{"compound": "LaCo2Ni2Zn", "space_group": "Ama2", "method": "PBE", "remark": "doubtful: it includes the strain energy of another functional's geometry", "energy of mixing from LaNi4Zn and LaCo4Zn in the P-6m2 structure [meV/atom]": 24.97}
{"compound": "Ag9InSnSb", "space_group": "P4mm", "system": "neutral Ag vacancy (next to 8 Ag, 2 In and 2 Sn), 24-atom cell, from the pure elements", "method": "MACE-MPA-0 (machine-learned potential)", "defect formation energy [eV]": 0.44}
{"compound": "CsCl-type VMn", "system": "neutral antisite vanadium on the Mn sublattice, 32-atom cell", "method": "PW91", "remark": "doubtful: the average over energy may be far from the value at the Fermi level itself, and can even change the other way", "density of states within about 0.4 eV of the Fermi level [states/eV per atom]": 0.525}
{"compound": "RhIrO4", "space_group": "Cmmm", "system": "v(O)^{×} (next to 1 Ir and 2 Rh), 24-atom cell, from the pure elements", "method": "revPBE", "remark": "doubtful: it includes the strain energy of another functional's geometry", "defect formation energy [eV]": 2.88}
{"compound": "zinc-blende CdTe(110) surface", "system": "13.8 Å film", "method": "PBEsol", "calculated band gap [eV]": 1.21, "lab value": "bulk CdTe (zincblende, F-43m): band gap = 1.49 eV (298 K, direct)"}
{"compound": "NbS2", "system": "v(Nb)^{×} in a sheet, 36-atom cell, S-rich", "method": "PET-OMAD-S (machine-learned potential)", "defect formation energy [eV]": 1.52}
{"compound": "SrMgHfTiO6", "space_group": "Pmm2", "method": "PBE+U", "mean electron mass [m_e]": 0.79}
{"compound": "ReAg2Cl6", "space_group": "R-3", "system": "two-dimensional crystal, 2 layers", "method": "HSE06@PBE", "electron affinity [eV]": 4.76}
{"compound": "Mg4AsBr4Cl", "space_group": "P-6", "method": "r2SCAN", "bulk modulus [GPa]": 33}
{"compound": "BiGaCS", "space_group": "R3m", "method": "PBE+D3(BJ)", "lattice constant a [Å]": 3.593, "lattice constant c [Å]": 23.74, "density [g/cm³]": 6.059, "mean distance to the nearest neighbour [Å]": 2.136, "mean spacing of the layers [Å]": 7.915}
{"compound": "Ru2N", "space_group": "R-3m", "system": "(11-20) surface, 4.1 Å film", "method": "WC", "work function [eV]": 5.03}
{"compound": "rock-salt InN(001) surface", "system": "18.6 Å film", "method": "PBEsol", "work function [eV]": 4.32}
{"compound": "SnS2", "space_group": "Fd-3m", "system": "(001) surface, 7.8 Å film", "method": "PBE+D3", "ionization energy [eV]": 5.97, "lab value": "SnS2 (2H polytype, hexagonal layered, P-3m1): ionisation energy = 6.44 eV (single crystal, (001) face, 300 K, XPS valence band and secondary electron cut-off)"}
{"compound": "InGaAl2N4(100) surface", "space_group": "I-4", "system": "6.9 Å film", "method": "PBE", "surface energy [J/m2]": 2.45}
{"compound": "WMoSTe3", "space_group": "P3m1", "system": "v(Te)^{×} (site 1 of 3), under +2.4% of biaxial strain in the (0001) plane (on the ordered crystal's own axes), 24-atom cell, from the pure elements", "method": "SevenNet-0 (machine-learned potential)", "remark": "doubtful: it includes the strain energy of another functional's geometry", "defect formation energy [eV]": 1.94}
{"compound": "ZnSe", "system": "(110)-oriented slab, about 8 Å thick", "method": "PBEsol", "ionization energy [eV]": 5.70}